- intermetallic LiTa4Os5(001) surface (C2/m): r2SCAN meta-GGA surface energy γ 2.93 J m⁻²
- intermetallic Ti2Mo4CoAl(01-15) surface (R-3m): r2SCAN meta-GGA vacuum work function 4.34 eV
- Ti6ON2 (P-31m): r2SCAN meta-GGA ΔH_f -1.62 eV/atom
- MoSb2Te (P-1): r2SCAN meta-GGA density ρ 7.14 g cm⁻³, signed distance to the hull of all other phases (positive above) 0 meV per atom, E_coh 3.39 eV/atom, D(E_F) 0.16 per eV per atom
- tetragonal zinc diphosphide: r²SCAN+rVV10 density ρ 3.62 g cm⁻³, signed distance to the hull of all other phases (positive above) -107 meV per atom, E_coh 3.24 eV/atom [experimental value: density 3.51 g/cm³ (tetragonal)]
- YFe3 (R-3m), (0001) surface: r2SCAN meta-GGA vacuum work function 2.84 eV
- Be3AsN (R3c): r2SCAN meta-GGA net magnetization 0.00 μB per atom
- thallium bismuth iodide Tl3BiI6 (P2_1/c): r²SCAN+rVV10 density ρ 6.62 g cm⁻³, signed distance to the hull of all other phases (positive above) -8 meV per atom, E_coh 2.48 eV/atom
- Ta7S12 (C2/m): r²SCAN+rVV10 interlayer sliding barrier 2.21 meV/Å², interlayer sliding barrier (at the harder gap if there are two) 2.21 meV/Å²
- germanium disulphide (I2_12_12_1): r²SCAN+rVV10 V/N 22.5 Å3/atom [experimental value: GeS2 (I-42d): volume 22.88 Å³/atom (diffraction)]
- Al2Ge3O9 (P321), carriers: electrons: HSE06 with spin-orbit coupling where it matters, over all directions electron effective mass m* 0.49 m₀
- cesium yttrium oxide CsY10O10 (I4/mmm): r²SCAN+rVV10 (remark: the magnetic order is undecided) maximum atomic magnetic moment μ_max 0.06 μ_B, magnetisation μ_0M 0.01 T, absolute spin polarisation at the Fermi level 0.00 %
- LaHf3N4 (P63/mmc): r2SCAN meta-GGA V/N 12.9 Å3/atom
- actinium iron aluminum oxide Ac4FeAl3O12 (Im-3m), ion: H, by: interstitial, directions: 3: a search for hops corrected in HSE06 (with a learned potential, which alone relaxed some or all structures) (remark: here with no correction for the supercell's size) HSE06-calculated migration energy E_m for 3D diffusion of H_i 0.23 eV
- intermetallic BaPt4 (R-3m): r2SCAN meta-GGA bulk modulus B_0 149 GPa
- intermetallic Pd2Cu3Hg2(010) surface (Cmmm): r2SCAN meta-GGA surface energy γ 0.45 J m⁻²
- magnesium indium telluride (Pmn2_1): r²SCAN+rVV10 density ρ 5.16 g cm⁻³, signed distance to the hull of all other phases (positive above) 7 meV per atom, E_coh 3.05 eV/atom [experimental value: MgIn2Te4 (β-Cu2HgI4 type, I-42m): density 5.39 g/cm³]
- Ga2MgGeN4 (I-42m): a search for surface states (r²SCAN) (remark: may differ on a face or cut of like energy) calculated band gap narrowing due to unoccupied surface states 0.17 eV, calculated intrusion of filled surface bands into the bulk gap 0.35 eV, calculated energy range of the band gap covered by surface states 0.52 eV
- intermetallic Ti4Re2OsPd (P4/mmm): r2SCAN meta-GGA density ρ 11.96 g cm⁻³, signed distance to the hull of all other phases (positive above) 41 meV per atom, E_coh 6.34 eV/atom, D(E_F) 0.47 per eV per atom
- half-Heusler NiScSb: r2SCAN meta-GGA net magnetization 0.00 μB per atom
- Bi4Au2O9 (P-421c), (001) surface: r2SCAN meta-GGA VBM depth below vacuum 4.86 eV
- hexagonal gallium monotelluride (P6_3/mmc): r²SCAN+rVV10 density ρ 5.38 g cm⁻³, signed distance to the hull of all other phases (positive above) -83 meV per atom, E_coh 3.18 eV/atom [experimental value: GaTe (monoclinic, C2/m): density 5.44 g/cm³]
- (H3O)2SnCl6·8H2O (P2_1/c): HSE06 hybrid DFT calculated minimum direct band gap 4.75 eV, calculated E_g^SOC 4.65 eV
- ruthenium germanide Ru4Ge3 (I-43d): r2SCAN meta-GGA ΔH_f 0.10 eV/atom